Compound, Space group, Functional, Remark, Result, observed
cubic LaFeO3, -, PBEsol, -, N(E) within ~0.2 eV of E_F 0.497 states/eV per atom; spin polarization P close to the Fermi level -64.48 %; highest spin moment of any atom 2.417 μB, "LaFeO3 (orthorhombic perovskite, Pnma): ordered moment = 4.6 μB (for Fe)"
Ca3CdS4, "Pmmm, #47", evGW0@r²SCAN, -, lowest photon energy hν with α ≥ 10 μm⁻¹ 4.697 eV; reflectance at 589 nm 14.96 %; index of refraction at 589 nm 2.262; extinction coefficient k at 589 nm 0.000; index of refraction at 193 nm 2.560; extinction coefficient k at 193 nm 0.978, -
Ir3CuAl4, Pmmm, MS-PBEl, doubtful: it includes the strain energy of another functional's geometry, formation energy from the elements -0.8 eV per atom, -
Ta3TiMn8Al4, Pm-3m, PBEsol, -, cell length a 5.926 Å; mass density 9.083 g/cm³; mean distance to the closest neighbouring atom 2.560 Å, -